[r2SCAN] tetragonal Ba2CuScO4 in P4/mmm: volume = 17 Å3/atom
[r2SCAN] tetragonal MnGe2 in I4/mcm: volume = 15 Å3/atom
[r2SCAN] orthorhombic La2TiO5: volume = 15 Å3/atom; vs measured: volume = 15.47 Å³/atom (diffraction)
[HSEsol] tetragonal Ba2S3 in I41md: volume = 28 Å3/atom
[r2SCAN] half-Heusler YPdBi in F-43m: volume = 25 Å3/atom
[r2SCAN] Y5Al2Bi2 in Cmce: volume = 28 Å3/atom
[r2SCAN] Sc5Co2In4 in Pbam: volume = 20 Å3/atom
[r2SCAN] monoclinic VAs2 in C2/m: volume = 16 Å3/atom
[r2SCAN] MnPtAl in P63/mmc: volume = 15 Å3/atom
[r2SCAN] monoclinic ordered Ta0.5Nb0.5ON in P21: volume = 11 Å3/atom
[r2SCAN] cubic ZnSc2Se4 in Fd-3m: volume = 24 Å3/atom
[r2SCAN] 2H-AgAlO2: volume = 11 Å3/atom; vs measured: volume = 11.09 Å³/atom (diffraction)
[r2SCAN] Zr5Sn3C in P63/mcm: volume = 20 Å3/atom; vs measured: volume = 19.82 Å³/atom (diffraction)
[r2SCAN] hexagonal Zr2PbC in P63/mmc: volume = 19 Å3/atom
[r2SCAN] rhombohedral Ba3Lu4O9 in R32: volume = 16 Å3/atom; vs measured: Ba3Lu4O9 (R3): volume = 16.24 Å³/atom (diffraction)
[r2SCAN] orthorhombic CaAuGa in Pnma: volume = 21 Å3/atom; vs measured: volume = 21.31 Å³/atom (diffraction)
[r2SCAN] orthorhombic Sc2CrC3 in Pbam: volume = 11 Å3/atom; vs measured: volume = 11.17 Å³/atom (diffraction)
[r2SCAN] cubic PaAu3 in Fm-3m: volume = 20 Å3/atom
[r2SCAN] AlSiP in P3m1: volume = 21 Å3/atom
[r2SCAN] Sc2Si2O7 in P21/c: volume = 11 Å3/atom; vs measured: Sc2Si2O7 (C2/m): volume = 11.47 Å³/atom (diffraction)
[r2SCAN] tetragonal ordered Mg0.5Zn0.5Se in I-42d: volume = 24 Å3/atom
[r2SCAN] rhombohedral Y2Zn2Te in R-3m: volume = 24 Å3/atom
[r2SCAN] tetragonal TaGa in P4/mmm: volume = 16 Å3/atom
[r2SCAN] trigonal Sc2TeO6 in P321: volume = 12 Å3/atom